Q: What does MACE-MPA-0 (machine-learned potential) give for KZn4Sb3 (space group P4/mmm)?
A: The cell volume per atom is 27.3 Å³ per atom.

Task: estimate the PBEsol result for BaCa3S4 (space group Cmmm).
Answer: cell volume per atom 24.7 Å³ per atom

Q: What does SevenNet-0 (machine-learned potential) give for tetragonal Sn3Ge2Si (space group No. 119)?
A: The cell volume per atom is 29.1 Å³ per atom.

Q: What does r²SCAN+SOC give for tetragonal Al2InZn2 (space group No. 139)?
A: The cell volume per atom is 18.3 Å³ per atom.

Task: estimate the MACE-MPA-0 (machine-learned potential) result for SnGe2 (space group Imm2).
Answer: cell volume per atom 26.9 Å³ per atom

Q: What does PBEsol give for orthorhombic Na4Br2IClF4 (space group No. 38)?
A: The cell volume per atom is 20.2 Å³ per atom.

Task: estimate the PBEsol result for tetragonal NaCs2SbSe4 (space group No. 121).
Answer: cell volume per atom 34.1 Å³ per atom

Q: What does PBEsol give for tetragonal IrLaCa2Ba (space group No. 123)?
A: The cell volume per atom is 36.1 Å³ per atom.

Q: What does r2SCAN give for GeSi6C7 (space group R3m)?
A: The cell volume per atom is 10.6 Å³ per atom.

Task: estimate the HISS result for cubic Rh6Ti2B (space group No. 225).
Answer: cell volume per atom 13.0 Å³ per atom

Q: What does PBEsol give for trigonal Zn5MgTe6 (space group No. 156)?
A: The cell volume per atom is 28.8 Å³ per atom.

Task: estimate the r2SCAN result for tetragonal In2Zr2Sc4ON (space group No. 139).
Answer: cell volume per atom 17.8 Å³ per atom

Task: estimate the SevenNet-0 (machine-learned potential) result for AlGa3O4F4 (space group P-6m2).
Answer: cell volume per atom 11.8 Å³ per atom

Q: What does GAM give for antiperovskite Sr3NSb (space group Pm-3m) (-1% biaxial strain in the (001) plane)?
A: The cell volume per atom is 29.1 Å³ per atom.

Task: estimate the PET-OMAD-S (machine-learned potential) result for trigonal ordered ZnS0.8Te0.2 (space group No. 156).
Answer: cell volume per atom 20.9 Å³ per atom

Q: What does PBEsol give for Cd4HgTe5 (space group R3m)?
A: The cell volume per atom is 34.2 Å³ per atom.

In the lab, Sn (I41/amd) shows a volume of 27.05 Å³/atom (diffraction).
Task: estimate the r2SCAN result for beta-tin.
Answer: cell volume per atom 27.6 Å³ per atom

Q: What does GFN1-xTB (tight binding) give for rhombohedral GaIn4P3As2 (space group No. 160) (-1.5% uniaxial strain along [11-20])?
A: The cell volume per atom is 25.8 Å³ per atom.

Q: What does SOGGA give for tetragonal Ga2Au2La (space group No. 139)?
A: The cell volume per atom is 20.0 Å³ per atom.

Q: What does vdW-DF-C09 give for BaO4IBr (space group Aea2) (remark: doubtful: it relaxed to a cell whose proportions differ from the given one's by over 8%)?
A: The cell volume per atom is 19.0 Å³ per atom.

Task: estimate the MACE-MPA-0 (machine-learned potential) result for hexagonal HfScC2 (space group No. 194).
Answer: cell volume per atom 12.8 Å³ per atom

Task: estimate the PET-OMAD-S (machine-learned potential) result for cubic Tl2Mg6N (space group No. 225).
Answer: cell volume per atom 19.2 Å³ per atom

Task: estimate the r2SCAN result for rhombohedral Ga4BAs5 (space group No. 160) (-1% uniaxial strain along [11-20]).
Answer: cell volume per atom 20.8 Å³ per atom

Task: estimate the r2SCAN result for cubic MgTiF6 (magnesium hexafluorotitanate) (space group No. 225).
Answer: cell volume per atom 14.2 Å³ per atom